Computed values

PET-OMat-S+D3(BJ) (machine-learned potential) gives MgGeSb2 (Pna21) a formation energy of 0.01 eV per atom.
DFT (PBE) predicts that SrRuO3 (C2/m) has a lattice constant a of 9.720 Å, a lattice constant b of 5.612 Å, a lattice constant c of 7.902 Å, a density of 5.981 g/cm³, a mean distance to the nearest neighbour of 2.150 Å and a β of the conventional cell of 113.8 °. In the lab, SrRuO3 (orthorhombic, Pnma) shows a density of 6.484 g/cm³.
PBE+D3(BJ) gives WMoS3Te (P3m1, #156) a hole mass (harmonic mean over directions) of 0.843 m_e.
r2SCAN meta-GGA gives Fe2PtPd2Ni3 (Pmm2, #25) a density of states within about 0.2 eV of the Fermi level of 0.637 states/eV per atom, a spin polarisation near the Fermi level of -46.74 % and a largest spin moment on one atom of 3.405 μB.
DFT (PBEsol) gives In3AlSb4 (Cm) (+3% biaxial strain in the (010) plane, other dimensions held) an energy relative to the unstrained cell of 17.92 meV/atom and a mean in-plane stress, positive in tension of 2.755 GPa.
WC gives antiperovskite Ti3InC (Pm-3m, #221) a density of states within about 0.2 eV of the Fermi level of 0.678 states/eV per atom.
PET-OMAD-S (machine-learned potential) gives CuBiTe2 (R-3m, #166) (pressurized to 1.5 GPa) a volume of 25.0 Å³ per atom.
PET-MAD-S 1.6 (machine-learned potential) predicts that Nb3S4 (P6_3/m, #176) has a volume of 19.6 Å³ per atom.
DFT (PBE) predicts that NbV2MoO6 (R3) (remark: doubtful: it includes the strain energy of another functional's geometry) has a formation energy of -2.13 eV per atom.
r2SCAN meta-GGA gives NbTiV2O8 (Pm) a density of states within about 0.4 eV of the Fermi level of 0.286 states/eV per atom, a spin polarisation near the Fermi level of 95.59 % and a largest spin moment on one atom of 1.482 μB.
EAM (force field) gives Mo6PtAl (P-4m2, #115) a volume of 16.2 Å³ per atom.
vdW-DF-C09 predicts that willemite-II trisilicon tetranitride (ε_biax = +3% in the (001) plane) has a volume of 10.0 Å³ per atom. Experiment gives unstrained Si3N4 (P63/m) a volume of 10.39 Å³/atom (150 K, diffraction).
DFT (PBEsol) gives hcp copper (P6_3/mmc, #194) (pressurized to 9 GPa) a change in volume of -4.740 %.
PET-OMAD-S (machine-learned potential) gives TaWMo3N5 (P3m1, #156) a volume of 10.1 Å³ per atom.
DFT (PBE) predicts that Mo3SiC4 (P-43m, #215) has a volume of 12.5 Å³ per atom.
EAM (force field) predicts that TaMo7 (P2/m, #10) has a bulk modulus of 258 GPa.